Calculated properties

We ran PBEsol on a (101̄0) slab of GaZnAu [P6̄2m] (d_slab = 12.5 Å) and found that its average DOS within approximately ±0.2 eV of the Fermi level is 0.366 states/eV per atom.
Experimentally, bulk GaP0.5As0.5 (alloy, F-43m) has a band gap of 2.05 eV. We ran PBE+D3 on the (110) surface of chalcopyrite Ga2PAs [I-42d] (5.9 Å film) and found that its calculated VBM–CBM gap is 0.28 eV.
When Mg substituting for Sb in pyrargyrite (Ag3SbS3) [R3c] (1 in 4) is calculated with PBE, the a is 10.96 Å, the c-axis length is 9.543 Å, the mean distance between the dopant and its 3 nearest neighbours is 2.377 Å and the change in average atomic volume is -0.251 %.
When NiCuAl2 [P4/mmm] is calculated with LDA, the average DOS within approximately ±0.2 eV of the Fermi level is 0.225 states/eV per atom and the avg. Fermi velocity v_F is 9.356 10⁵ m/s.
We ran PBE on Na replacing Li (site 1 of 2) in ordered LiTa₀.₅Nb₀.₅O₃ [R3] (substitution level 1/8) and found that its ΔE_sub is 0.74 eV.
We ran PBEsol on a neutral Mo antisite on the Hf site in C15 Mo₂Hf (Hf-rich case, periodic cell with 24 atoms) and found that its energy of formation is 1.90 eV.
When B4N3P [R-3m] is calculated with PET-MAD-S 1.6+D3(BJ) (machine-learned potential) (remark: without LO-TO splitting), the top zone-centre optical mode is 1251 cm^-1.
We ran MACE-MPA-0 (machine-learned potential) on ordered CoGe₀.₅Si₀.₅ [P2₁] and found that its formation enthalpy is -0.39 eV per atom.
We ran revPBE on a (0001) slab of hcp copper (d_slab = 10.6 Å) and found that its average DOS within approximately ±0.2 eV of the Fermi level is 0.342 states/eV per atom.
When the (010) surface of NbWMo [Fmm2] (11.4 Å film) is calculated with PBE, the surface energy σ is 2.78 J/m2.
When a (100) slab of ordered W₀.₅Mo₀.₅Si₂ [C2/m] (d_slab = 4.1 Å) is calculated with PBE, the average DOS within approximately ±0.2 eV of the Fermi level is 0.768 states/eV per atom.
We ran PET-OMat-S (machine-learned potential) on a (100) slab of orthorhombic dinickel silicide (d_slab = 9.8 Å) and found that its surface energy σ is 1.82 J/m2.
When the (11-20) surface of rhombohedral BiAlO3 [R3c] (10.7 Å film) is calculated with PBEsol, the ionization potential (IP) is 5.93 eV.
When a (110) slab of half-Heusler BiCoZr (d_slab = 11.0 Å) is calculated with PBEsol, the ionization potential (IP) is 4.05 eV.
When a (010) slab of SnTiO₄ [Cmmm] (d_slab = 10.1 Å) is calculated with rev-vdW-DF2, the EA is 5.88 eV.
In experiments on ZnS (4-layer polytype, P63mc), the volume is 19.81 Å³/atom (diffraction). When zinc monosulfide (ZnS) [Imm2] is calculated with BLYP, the atomic volume is 21.6 Å³/atom.
We ran r2SCAN on a (112̄0) slab of NbVC₂ [P6̄m2] (d_slab = 6.1 Å) (remark: doubtful: it includes the strain energy of another functional's geometry) and found that its surface energy σ is 3.02 J/m2.
When a neutral Ga vacancy defect in Al₂GaP₃ [C222] (24-atom host supercell, chemical potentials taken from the elemental phases) is calculated with PBEsol, the energy of formation is 4.46 eV.
We ran PBE on the (100) surface of Mg3F2Br4 [I4/mmm] (11.8 Å film) and found that its surface energy σ is 0.12 J/m2.
We ran PBE on Cs3AlO3 [P21/c] and found that its calculated largest gap near E_F is 2.647 eV and its calculated electronic gap between occupied and empty levels is 2.647 eV.
When a neutral Te antisite on the S site (site 2 of 3) in ordered ZnS₀.₆Se₀.₂Te₀.₂ [Cm] (30-atom host supercell, chemical potentials taken from the elemental phases) is calculated with SevenNet-l3i5 (machine-learned potential), the energy of formation is 0.89 eV.
We ran LAK on VScSr₂O₆ [I4/m] (remark: doubtful) and found that its directionally averaged hole effective mass (harmonic mean) is 1.765 mₑ.
We ran LDA on Al₅CuNiPt₂ [P3m1] (remark: doubtful: it includes the strain energy of another functional's geometry) and found that its formation enthalpy is -0.51 eV per atom.
When a (0001) slab of phenacite-type trigermanium tetranitride (d_slab = 6.2 Å) is calculated with HSE06@PBE, the calculated VBM–CBM gap is 2.11 eV.